Calculated properties

formula, symmetry, case, method, remark, result, measured
NiAl2B6, "R-3m, #166", -, DFT-PBE, -, mass density 3.919 g/cc; avg. NN distance r_NN 1.924 Å; unit-cell edge length a 5.193 Å; unit-cell edge length c 9.659 Å; ⟨d⟩ from the Ni site to its 12 NNs 2.361 Å, -
AgAu, R-3m, -, DFT-PBEsol, -, theoretical E_gap 0.00 eV, -
YInN2, "P4/mmm, #123", uniaxial [110] strain of -1%, DFT-PBE, doubtful, electronic DOS in a window of about ±0.2 eV centered on the Fermi energy 0.029 states/eV per atom, -
W3MoS8, "Pmm2, #25", (010)-plane biaxial strain: -0.5%, PBE+D3(BJ), -, unit-cell edge length a 3.137 Å; lattice parameter b 12.14 Å; unit-cell edge length c 5.434 Å; mass density 7.257 g/cc; avg. NN distance r_NN 2.401 Å; shortest W–X distance (X in the first shell) 2.397 Å, -
cubic gallium antimonide, -, -, DFT (LDA), -, atomic volume 27.6 Å^3/atom, -
GeSb2Te4 (GST124), -, "2D sheet, +1% uniaxial strain along the shortest lattice vector", DFT-PBE, -, theoretical E_gap 0.26 eV, -
YInGa2O6, "R3, #146", -, SevenNet-l3i5 (machine-learned potential), without LO-TO splitting, ω_max(Γ) 606 cm⁻¹, -
Li2CuGe, "F-43m, #216", -, DFT-PBE, -, atomic volume 13.5 Å^3/atom, -
FeCoPdNi, Pmmm, +3% biaxial strain in the (100) plane, DFT-PBEsol, -, atomic volume 12.0 Å^3/atom, -
LiH2N, "I-4, #82", -, MACE-MPA-0+D3(BJ) (machine-learned potential), -, formation energy from the elements -0.66 eV per atom, formation enthalpy = -179.6 kJ/mol
Pb4As2O, "I4/mmm, #139", -, DFT (LDA), -, formation energy from the elements -0.25 eV per atom, -
Ta2VNbO10, "Amm2, #38", at 20 gigapascals, GLLB-SC, doubtful, m_e* 3.39 m_0, -
In2GaAlN4, "P3m1, #156", uniaxial [0001] strain of -1.2%, DFT-PBEsol, -, m_e* 0.10 m_0, -
Sc3CoBC3, "Cm, #8", -, DFT-PBE, -, unit-cell edge length a 13.00 Å; lattice parameter b 3.403 Å; unit-cell edge length c 4.435 Å; mass density 4.320 g/cc; avg. NN distance r_NN 1.882 Å; interaxial angle β in the conventional cell 109.4 deg, -
zincblende zinc selenide, "F-43m, #216", uniaxial [110] strain of +1.2%, DFT-PBE, -, atomic volume 23.6 Å^3/atom, unstrained ZnSe (F-43m): volume = 22.76 Å³/atom (diffraction)
Sr2TiBiO6, P4/mmm, -, DFT (LDA), -, softest optical mode frequency at q = 0 (negative if unstable) -309.3 cm⁻¹, -
GeSc2Se2Te2, "I-4m2, #119", (001)-plane biaxial strain: +0.8%, DFT-PBEsol, -, relative change in the (001) interplanar spacing -0.148 %, -
BaSnZr2O6, "Pmm2, #25", -, DFT (LDA), -, atomic volume 14.0 Å^3/atom, -
In2AsP, "P-4m2, #115", uniaxial [001] strain of -2%, PET-OMAD-S (machine-learned potential), -, softest optical mode frequency at q = 0 (negative if unstable) 57.14 cm⁻¹, -
FeCoZnSi, "F-43m, #216", at 6 gigapascals, BLYP, -, magnetic moment 0.87 Bohr magnetons per atom, -
BiSbSTe2, "Pm, #6", (001)-plane biaxial strain: +1.5%, DFT-PBEsol, -, E_strained − E_unstrained 2.653 meV per atom; average of the two in-plane principal stresses (tension taken as positive) 0.913 GPa, -
Sn2Pb3Si3, R3m, +2% biaxial strain in the (0001) plane, DFT-PBE, -, atomic volume 33.4 Å^3/atom, -
TiHfNb3Ru5, "Pm, #6", -, DFT-r2SCAN, -, electronic DOS in a window of about ±0.2 eV centered on the Fermi energy 0.626 states/eV per atom, -
diamond cubic silicon, -, -, DFT-r2SCAN, -, mass density 2.312 g/cc; avg. NN distance r_NN 2.357 Å; unit-cell edge length a 5.444 Å; ⟨d⟩ from the Si site to its 4 NNs 2.357 Å, "density = 2.33 g/cm³ (diamond type), a = 5.43 Å (face-centred cubic)"
AuCu3-type ScIn3, "Pm-3m, #221", -, SevenNet-0 (machine-learned potential), -, polycrystalline longitudinal elastic wave velocity v_l 3.199 km/s; isotropic aggregate V_S 1.033 km/s; θ_D^el 122.4 K, -
Na3As (sodium arsenide), "Fm-3m, #225", uniaxial [110] strain of -0.5%, GW (G0W0@PBE), -, theoretical E_g^dir 0.724 eV, -
Ta3NbO10, "Pm, #6", (001)-plane biaxial strain: +1.6%, PET-MAD-S 1.6 (machine-learned potential), -, atomic volume 14.1 Å^3/atom, -
HfZrMo4, F-43m, -3% uniaxial strain along [001], LDA+SOC, -, electronic DOS in a window of about ±0.2 eV centered on the Fermi energy 0.572 states/eV per atom, -
In5SbSe9, -, "2D sheet, keeping the Bi5SbSe9 lattice", DFT-PBEsol, -, avg. NN distance r_NN 2.670 Å; geometric thickness (center to center of the outermost atoms) 6.552 Å; ⟨d⟩ from the In site to its 6 NNs 2.862 Å, -
InVTe4, "P2/m, #10", (001)-plane biaxial strain: +0.75%, PBE+D3(BJ), -, atomic volume 27.4 Å^3/atom, -
Fe2Ga3Al3, "P2/m, #10", "+1.5% biaxial strain in (001), no Poisson relaxation", DFT-PBE, -, avg. NN distance r_NN 2.400 Å; shortest Fe–X distance (X in the first shell) 2.376 Å; maximum first-shell Fe–neighbour separation r_max 2.800 Å, -
RuSe2 (ruthenium diselenide), "P63/mmc, #194", -, HSEsol, -, theoretical E_gap 0.00 eV, "RuSe2 (Pa-3): optical gap = 1.0 eV (300 K, direct)"